Ir2MoZrSi2 [Pmc21]
functional: MACE-MPA-0 (machine-learned potential)
volume: 15.1 Å³/atom

SnIn3Au2(11-20) surface [R3m], 4.6 Å film
functional: DFT (PBE)
work function Φ: 4.00 eV

Sc2SeTe2(11-20) surface [P-6m2], 4.4 Å film
functional: DFT (PBEsol)
calculated E_g: 0.39 eV

Al4Sr(100) surface [I4/mmm], 13.2 Å film
functional: r2SCAN meta-GGA
calculated E_g: 0.00 eV

AlPO4 [I-4], Si substituting for Al, under -1.5% of biaxial strain in the (001) plane, 12.5% Si
functional: PBEsol+D3
calculated widest band gap in the vicinity of the Fermi level: 5.913 eV
calculated occupied-unoccupied gap: 0.000 eV
expt.: undoped AlPO4 (phase not stated): optical gap = 8.1 eV

hexagonal GST124(10-11) surface, 3.7 Å film
functional: DFT (PBE)
avg. NN distance r_NN: 2.918 Å
distance between the top and bottom atomic planes of the slab: 3.944 Å
closest atom–atom distance: 2.875 Å

Ni6ScC2Te2 [Pm]
functional: DFT-LDA
density of electronic states g(E) within roughly 0.4 eV on either side of the Fermi level: 0.576 states/eV per atom

ordered Zr0.5Ti0.5Te2 [P2/m]
functional: PBE+D3(BJ)
unit cell dimension a: 6.426 Å
b-axis lattice constant: 3.773 Å
lattice parameter c: 6.570 Å
crystallographic density D_x: 6.771 g cm⁻³
avg. NN distance r_NN: 2.788 Å
β (conventional cell): 90.14 deg
expt.: c = 6.55 Å (X-ray diffraction, on the paper's own axes)